DFT results

compound; symmetry; case; measured; method; remark; result
orthorhombic tin(II) sulfide; Cmc2₁; 2D sheet, 2 layers; bulk SnS (orthorhombic layered Pmcn, Pnma): smallest direct gap = 1.29 eV (300 K, polarised photoluminescence); DFT-LDA; -; computed smallest valence-to-conduction band gap at the same k-point 1.352 eV
rhombohedral LaYBiTe; R3m; -; -; r²SCAN; -; volume per atom 33.0 Å³/atom
tetragonal PtNi₃CuAl₃; P4mm; -; -; DFT-LDA; -; electronic DOS in a window of about ±0.4 eV centered on the Fermi energy 0.416 states/eV per atom
Hf5ZrV2N8; P4mm; Bi substituting for Hf (site 3 of 5), 10% Bi; -; GGA-PBEsol; doubtful; "lattice parameter a 3.169 Å; cell length c 17.81 Å; average bond length at the dopant site (6 nearest neighbors) 2.295 Å; per-atom volume change ΔV/V0 2.982 %"
tetragonal VRuGa; I4mm; (100) face, 10.5 Å film; -; HSE; -; electronic DOS in a window of about ±0.2 eV centered on the Fermi energy 0.388 states/eV per atom
orthorhombic InAlS₂; Ima2; (010) face, 13.5 Å film; -; r²SCAN; -; computed electronic band gap 1.39 eV
trigonal Ta₂Mo₂CN₃; P3m1; -; -; rVV10; -; formation energy from the elements -0.57 eV atom⁻¹
tetragonal IrAuSn₄; P4/mmm; (101) face, 7.5 Å film; -; r2SCAN+SOC; -; electronic DOS in a window of about ±0.2 eV centered on the Fermi energy 0.408 states/eV per atom
SrRhBi; P21/m; (010) surface, 9.0 Å film; -; GGA-PBEsol; -; surface energy σ 0.93 J m-2
rhombohedral In₂Ga₂BAs₅; R3m; (11-20) face, 6.0 Å film; -; r²SCAN; -; "average nearest-neighbor distance ⟨dNN⟩ 2.342 Å; geometric slab thickness excluding atomic radii 4.935 Å; minimum atomic pair distance r_min 1.748 Å"
rhombohedral NaRhSe₂; R-3m; -; -; PET-OMat-S (machine-learned potential); -; formation energy from the elements -0.68 eV atom⁻¹
monoclinic BiSbSSeTe; Pm; -; -; HSE06+D3; -; volume per atom 29.3 Å³/atom
Ag2SiTeSe2; Imm2; -; -; PET-MAD-S 1.6 (machine-learned potential); -; formation energy referenced to the Imm2 phases of Ag₂SiTe₃ and Ag₂SiSe₃ -16.83 meV per atom
orthorhombic CoNi₂Te₂; Ibam; (010) face, 15.5 Å film; -; HSE; -; E_vac − EF 4.54 eV
tetragonal Sr₂Cu₄AsSb₃; P-4m2; neutral Sb-on-Cu antisite (site 2 of 3), 30-atom cell; -; HSEsol; -; electronic DOS in a window of about ±0.4 eV centered on the Fermi energy 0.212 states/eV per atom
monoclinic InHBr; C2/m; (010) face, 13.1 Å film; -; DFT-LDA; -; computed electronic band gap 2.11 eV
monoclinic Hf₆N₅; C2/m; -; -; GGA-PBEsol; -; formation energy from the elements -1.74 eV atom⁻¹
monoclinic HfTiV₃Mo₂; C2/m; -; -; PBEsol+SOC; -; electronic DOS in a window of about ±0.4 eV centered on the Fermi energy 1.355 states/eV per atom
monoclinic MgGaAs; C2; (001) face, 15.0 Å film; -; r²SCAN; doubtful: the cell's symmetry or starting geometry may have kept it from a lower structure; "average nearest-neighbor distance ⟨dNN⟩ 2.560 Å; minimum atomic pair distance r_min 2.519 Å"
Ni2ZrGe2; P4/nmm; -; -; r²SCAN; -; electronic DOS in a window of about ±0.2 eV centered on the Fermi energy 0.455 states/eV per atom
hexagonal Sc₂S; P6₃/mmc; (10-10) face, 5.9 Å film; -; HSE; -; E_vac − EF 3.33 eV
B4NP2As; Cm; Si substituting for B (next to 3 As and 1 P), 1 in 16; -; HSE; doubtful: it includes the strain energy of another functional's geometry; energy of substitution 3.32 eV
In2AlP3; Cmc21; (110) surface, 4.0 Å film; -; r2SCAN+rVV10; -; surface energy σ 0.71 J m-2
rhombohedral nickel subselenide; R32; (10-10) face, 10.3 Å film; -; r²SCAN; -; E_vac − EF 5.01 eV
hexagonal Y₃AuZn₂Ga₃; P-62m; -; -; MACE-MPA-0 (machine-learned potential); -; volume per atom 20.5 Å³/atom
monoclinic Tl₂ZrSe₃; P2₁/m; (010) face, 4.0 Å film; -; r²SCAN; -; computed electronic band gap 2.09 eV
monoclinic Ag₂Cu₃In; Cm; -; -; GGA-PBEsol; -; formation energy from the elements 0.05 eV atom⁻¹
rhombohedral AgIn₄SbSe₈; R3m; neutral Sb-on-In antisite (4-fold site), 28-atom cell, from the pure elements; -; GGA-PBEsol; -; formation energy E_f 1.11 eV
TeSe2; -; P substituting for Se in a sheet, 1 in 24; -; GGA-PBEsol; doubtful: the moment doesn't fit the electron count, so bands are partly filled on this k-mesh; "net spin magnetisation per cell 0.845 μB; largest single-site spin moment (m_max) 0.036 μB"
tetragonal Ir₃InAl₂; P4/mmm; (110) face, 6.3 Å film; -; r²SCAN; -; electronic DOS in a window of about ±0.2 eV centered on the Fermi energy 0.643 states/eV per atom
monoclinic Ba₂CdB₂O₆; C2/m; (100) face, 12.7 Å film; -; r²SCAN; -; computed electronic band gap 3.18 eV
rhombohedral disodium tungstate; R-3; -; Na2WO4 (cubic, Fd-3m): formation enthalpy = -1541.8 kJ/mol (298 K); GGA-PBEsol; -; formation energy from the elements -2.14 eV atom⁻¹